{"formula": "BiLiO6Sc2", "sg": "R3", "case": "-0.75% biaxial strain in the (0001) plane", "xc": "r2SCAN", "volume [Å³ per atom]": 11.9}
{"formula": "NO3Sr2Ta", "sg": "Immm", "case": "-1.5% biaxial strain in the (001) plane", "xc": "PET-OMat-S (machine-learned potential)", "volume [Å³ per atom]": 14.7}
{"formula": "Ni2PdPt2Ru", "sg": "P4/mmm", "xc": "PBEsol", "volume [Å³ per atom]": 13.2}
{"formula": "InIrMgNi", "sg": "F-43m", "xc": "r2SCAN-L", "volume [Å³ per atom]": 15.4}
{"formula": "C2Nb3P2Ti", "sg": "P3m1", "xc": "MACE-MPA-0 (machine-learned potential)", "elastic constant C44 [GPa]": 164.7, "Poisson's ratio (Hill average)": 0.263, "longitudinal speed of sound in a polycrystal [km/s]": 7.953, "transverse speed of sound in a polycrystal [km/s]": 4.508, "elastic Debye temperature [K]": 628.3}
{"formula": "CuPd7", "sg": "Fmmm", "xc": "PBEsol", "density of states within about 0.2 eV of the Fermi level [states/eV per atom]": 1.823, "shear modulus (Hill average) [GPa]": 53.65, "Young's modulus (Hill average) [GPa]": 147.7, "Poisson's ratio (Hill average)": 0.377, "longitudinal speed of sound in a polycrystal [km/s]": 4.793, "transverse speed of sound in a polycrystal [km/s]": 2.131}
{"formula": "alpha-AgGaO2", "sg": "R-3m", "measured": "band gap = 2.5 eV (3-layer polytype, powder, diffuse reflectance)", "xc": "LDA", "calculated band gap [eV]": 0.62}
{"formula": "BaCa2MgO8Si2", "sg": "P-3m1", "measured": "BaCa2MgO8Si2 (P-3): volume = 12.38 Å³/atom (diffraction)", "xc": "PBEsol", "volume [Å³ per atom]": 12.3}
{"formula": "AsCd2Sb3Sn2", "sg": "C2", "xc": "PBEsol", "lowest optical phonon at the zone centre (negative if imaginary) [cm⁻¹]": 32.28}
{"formula": "Ti5Fe4Au", "sg": "P4/mmm", "xc": "SevenNet-0 (machine-learned potential)", "remark": "without LO-TO splitting", "highest zone-center phonon frequency [cm⁻¹]": 281}
{"formula": "CSi4Sn", "sg": "Imm2", "case": "-1.2% biaxial strain in the (001) plane", "xc": "PBEsol", "density of states within about 0.2 eV of the Fermi level [states/eV per atom]": 0.243, "energy relative to the unstrained cell [meV/atom]": 2.653, "mean in-plane stress, positive in tension [GPa]": -1.944}
{"formula": "HgMgPdZr", "sg": "F-43m", "xc": "PET-OMat-S (machine-learned potential)", "bulk modulus [GPa]": 100}
{"formula": "C10H16O5", "sg": "P1", "case": "at 0.5 GPa", "xc": "PET-OMAD-S+D3(BJ) (machine-learned potential)", "remark": "without LO-TO splitting", "highest zone-center phonon frequency [cm⁻¹]": 3252}
{"formula": "ClCr2ISe2", "sg": "Pmm2", "case": "+1% biaxial strain in the (001) plane", "xc": "r2SCAN+SOC", "largest spin moment on one atom [μB]": 3.168, "largest orbital moment on one atom, in size [μB]": 0.020}
{"formula": "HfNi2Si2Ti", "sg": "R3m", "case": "-1% biaxial strain in the (0001) plane", "xc": "r2SCAN", "calculated smallest direct gap [eV]": 1.210}
{"formula": "CaF2-type NiSi2", "measured": "volume = 13.17 Å³/atom (diffraction)", "xc": "PBEsol", "volume [Å³ per atom]": 13.1}
{"formula": "L10 RhTi", "case": "+1% biaxial strain in the (001) plane", "measured": "unstrained RhTi (P4/mmm): volume = 14.95 Å³/atom (diffraction)", "xc": "PBEsol", "volume [Å³ per atom]": 14.5}
{"formula": "Ag12AuIn3", "sg": "P4/mmm", "xc": "SevenNet-l3i5 (machine-learned potential)", "bulk modulus [GPa]": 83}
{"formula": "AsBaO6Rh", "sg": "P-31c", "xc": "vdW-DF-C09", "calculated band gap [eV]": 0.00}
{"formula": "Au3BiS4", "sg": "C2/m", "xc": "PBEsol", "calculated band gap [eV]": 0.00}
{"formula": "C9H7P3", "sg": "P-1", "case": "+1% biaxial strain in the (001) plane", "xc": "HSE06+D3", "lattice constant a [Å]": 4.282, "lattice constant b [Å]": 9.492, "lattice constant c [Å]": 13.69, "density [g/cm³]": 1.274, "mean distance to the nearest neighbour [Å]": 1.234, "shortest distance from P to its first shell of neighbours [Å]": 1.542}
{"formula": "La2CuIrAs2O2", "sg": "P-4m2", "case": "-4.5% biaxial strain in the (001) plane", "xc": "HSE06", "density of states within about 0.2 eV of the Fermi level [states/eV per atom]": 0.333}
{"formula": "Ca2Cl2HgO2", "sg": "C2/m", "xc": "MACE-MPA-0+D3(BJ) (machine-learned potential)", "remark": "without LO-TO splitting", "highest zone-center phonon frequency [cm⁻¹]": 598}
{"formula": "Cs4Mg2Cd2Sb3P", "sg": "Fmm2", "case": "at 1.5 GPa", "xc": "HSE06", "calculated band gap [eV]": 0.88}
{"formula": "Nb2CoIr", "sg": "Pmn21", "case": "-4.5% biaxial strain in the (010) plane", "xc": "PET-MAD-S 1.6 (machine-learned potential)", "remark": "doubtful: it relaxed to a cell whose proportions differ from the given one's by over 8%", "energy relative to the unstrained cell [meV/atom]": 25.62, "mean in-plane stress, positive in tension [GPa]": -7.000}
{"formula": "CeFO", "sg": "P4/nmm", "xc": "PBEsol", "volume [Å³ per atom]": 12.9}
{"formula": "Ga4MnRu3", "sg": "P4/mmm", "xc": "PBEsol+DMFT", "largest lasting moment of a d shell in the paramagnet [μB]": 2.813, "largest instantaneous moment of a d shell [μB]": 3.135}
{"formula": "Nb2Se3", "sg": "P21/m", "case": "+4.5% shear strain between [001] and [010]", "xc": "PBEsol", "density of states within about 0.2 eV of the Fermi level [states/eV per atom]": 0.441, "energy relative to the unstrained cell [meV/atom]": 6.780, "shear stress [GPa]": 2.462}
{"formula": "Cd3S2Se", "sg": "P63mc", "case": "at 2 GPa", "xc": "HSE06", "calculated smallest direct gap [eV]": 1.855, "median energy of the optical transitions [eV]": 6.635}
{"formula": "Fe3MnNiPt3", "sg": "Pmm2", "xc": "r2SCAN", "calculated band gap [eV]": 0.00}
{"formula": "GeIrF6", "sg": "R-3", "xc": "HSE06", "calculated band gap [eV]": 0.00}
{"formula": "L10 IrTi", "case": "-2.4% uniaxial strain along [001], other dimensions held", "xc": "TPSS", "density of states within about 0.2 eV of the Fermi level [states/eV per atom]": 0.977, "mean Fermi velocity [10⁵ m/s]": 4.254, "uniaxial stress, positive in tension [GPa]": -8.789}